Simulation summary

Compound; Symmetry; System; measured; Method; Remark; Volume [Å³/atom]
Zn3Zr2Hf; I4/mmm; I4/mmm ordering, 56% unlike pairs; -; PBEsol; -; 17.6
SiO2; P21; -; SiO2 (P3221): volume = 12.55 Å³/atom (diffraction); PBEsol; -; 15.4
TiHfCa2O6; I4/m; +0.8% strain applied along the [100] axis; -; PBEsol; -; 11.9
Zr5S2Se4Te4; P3m1; -; -; r²SCAN+D3(BJ); -; 27.0
Ru2B3; P63/mmc; at 15 GPa; Ru2B3 (P63/mmc) at ambient pressure: volume = 9.36 Å³/atom (diffraction); PBEsol; -; 8.8
Zn2Ir2VTiMg2; P-4m2; -; -; r²SCAN+SOC; -; 14.7
CdI2-type SiS2; P-3m1; -; SiS2 (I-42d): volume = 21.34 Å³/atom (diffraction); r²SCAN+D3(BJ); -; 18.0
cubic Laves phase Co2Y; -; -; volume = 15.65 Å³/atom (diffraction); PBEsol; -; 14.6
Ti3ZrO8; Pm; -2.4% strain applied along the [010] axis; -; r2SCAN; -; 11.9
CaCoNiGe2; I-4m2; -1% biaxial strain in the (001) plane; -; LDA; doubtful; 15.2
RuMo15; Pm-3m; -; -; PBEsol; -; 15.2
Cr2VTiN4; Pmmm; external pressure of 4 GPa; -; r2SCAN; -; 9.1
Ru4Hf3Ge4; Immm; -; -; PBEsol; -; 16.0
NiCo5Te8; F-43m; -; -; PBEsol; -; 20.1
Ba2Y2O5; P4/mmm; -; -; HSE06; -; 17.9
C8H5FN2O6; P-1; -; -; rVV10; -; 10.4
MgCdS2; Cm; -; -; PET-OMat-S (machine-learned potential); -; 24.6
Zr4N3; R-3m; -; -; PET-MAD-S 1.6 (machine-learned potential); -; 14.2
AlHf3; Pm-3n; -; -; r²SCAN+SOC; -; 20.4
W2ZrHfSi2; Amm2; -; -; PBEsol; -; 16.5
NiZr2HfSi4; Pm; -2.25% (010) biaxial strain; -; r2SCAN; -; 16.2
Sc2Y2O; P4/mmm; external pressure of 6 GPa; -; r2SCAN; -; 20.3
Be4Cd2Se3Te3; P3m1; -; -; PET-OMat-S (machine-learned potential); -; 23.9
Ti3IrNi3Si5; R3m; -1% biaxial strain in the (0001) plane; -; PBEsol; -; 14.4
Sc4SbS3; Pmm2; -; -; PBEsol; -; 19.3
Ru9Pt; P-6m2; -; -; r2SCAN; -; 13.7
TaCr2Ga; P4/mmm; -; -; PBEsol; -; 13.7
Al5Sn2; C2/m; -; -; PBEsol; -; 19.8
V2HfSiC4; P3m1; external pressure of 4 GPa; -; r2SCAN; -; 11.8
Sn5Co2Y4; C2/m; +0.5% (010) biaxial strain; -; SevenNet-0 (machine-learned potential); -; 23.8
IrCr3; Pm-3n; +3% (001) biaxial strain; unstrained IrCr3 (Pm-3n): volume = 12.85 Å³/atom (diffraction); r²SCAN+rVV10; -; 12.6
CrCa2SbO6; C2/m; parallel (FM) spin order; -; optPBE-vdW; -; 11.9